Computed values

DFT (PBE) run on rhombohedral YInAl2O6 (#155) (remark: doubtful: it includes the strain energy of another functional's geometry) finished: enthalpy of mixing ΔH_mix from the R-3c end members YAlO3 and InAlO3 = 12.15 meV/atom
DFT (PBE) run on rhombohedral ordered Mg0.4Zn0.6O (#160) finished: bulk modulus B0 = 123 GPa
SevenNet-0 (machine-learned potential) run on tetragonal ordered Ge0.125Si0.875 (#111), As-for-Ge substitution (As_Ge), -2.25% biaxial strain in the (001) plane, 1/4 doping finished: ΔE_sub = -0.26 eV
DFT (PBEsol) run on hexagonal W5Ge3 (#193), neutral W vacancy (V_W) (8-fold site), 32-atom cell, Ge-rich growth conditions finished: E_form = -1.06 eV
rVV10 run on triclinic MnSb2Se4 (#2), neutral Sb interstitial (Sb_i), supercell of 28 atoms (remark: not the ground state; doubtful: the cell, or its vacuum, may be too small for this result) finished: electronic density of states near the Fermi level (within about 0.4 eV) = 0.191 states/eV per atom, DOS spin polarization near EF = 45.17 %
WC run on ScAu2 (I4/mmm), (001) surface, 13.2 Å film finished: electronic density of states near the Fermi level (within about 0.2 eV) = 0.715 states/eV per atom
PBE+D3(BJ) run on rhombohedral HgSiCSe (#160), two-dimensional structure, 1 ML finished: formation energy per atom = 0.76 eV atom⁻¹
DFT (PBEsol) run on In2Al3As4Sb (Cm) finished: average electron effective mass = 0.06 mₑ
optB88-vdW run on tetragonal Ti5Te4 (#87) finished: electronic density of states near the Fermi level (within about 0.2 eV) = 0.779 states/eV per atom
DFT (PBE) run on tetragonal TiTaO4 (#119), (100) slab, 7.9 Å thick finished: work function Φ = 3.59 eV
DFT (PBEsol) run on trigonal ordered Sn0.2Si0.8C (#156), neutral Si vacancy (V_Si) (site 2 of 4), supercell of 30 atoms finished: average outward relaxation of the first-neighbor shell around the defect = 0.317 Å, maximum host-atom displacement Δr_max = 0.368 Å
DFT (r2SCAN) run on rhombohedral Y2O3 (#167) finished: volume = 14.6 A^3/atom [experimental value: Y2O3 (Ia-3): volume = 14.90 Å³/atom (295 K, diffraction)]
PBE+D3(BJ) run on hexagonal Lu2O3 (remark: doubtful: it includes the strain energy of another functional's geometry) finished: formation energy per atom = -3.56 eV atom⁻¹ [experimental value: Lu2O3 (Ia-3): formation enthalpy = -449.8 kcal/mol (298 K)]
DFT (r2SCAN) run on monoclinic BaSe2 (#15), (010) slab, 4.8 Å thick finished: electron affinity (EA) = 3.82 eV
DFT-LDA run on monoclinic ordered SnTe0.5SSe0.5 (#8), two-dimensional structure, 1 ML finished: electronic density of states near the Fermi level (within about 0.2 eV) = 0.209 states/eV per atom
PBE+D3(BJ) run on MgCdZn2S4 (P3m1), (11-20) surface, 5.9 Å film (remark: doubtful: it includes the strain energy of another functional's geometry) finished: E_surf = 0.72 J/m2
PBE+U run on AlInGa2Zn2O8 (C2/m) finished: average electron effective mass = 0.24 mₑ
r²SCAN+rVV10 run on rock-salt PbTe (Fm-3m) finished: calculated minimum vertical band gap = 1.086 eV [experimental value: smallest direct gap = 0.32 eV (rocksalt, 300 K, direct)]
BLYP run on cubic MnPtSb (#216) finished: total magnetic moment per atom = 1.34 μB/atom [experimental value: saturation moment per atom = 1.38 μB (C1b, 0 K, slowly cooled from 850 C, ordered)]
SevenNet-l3i5 (machine-learned potential) run on monoclinic ordered Mg0.25Zn0.5Cd0.25O (#6) finished: volume = 13.5 A^3/atom
DFT (r2SCAN) run on monoclinic GaSe (#12), two-dimensional structure, 2L finished: average electron effective mass = 0.33 mₑ
WC run on orthorhombic ordered NiGe0.5Si0.5 (#31), (010) slab, 10.7 Å thick (remark: doubtful: it includes the strain energy of another functional's geometry) finished: E_surf = 1.96 J/m2
DFT (PBEsol) run on tetragonal Ta2V3CN4 (#139), (110) slab, 6.3 Å thick finished: work function Φ = 3.42 eV
MACE-MPA-0 (machine-learned potential) run on monoclinic Hf2TiVN4 (#10), Bi-for-vanadium substitution (Bi_V), site fraction 1/4 finished: ΔE_sub = 6.63 eV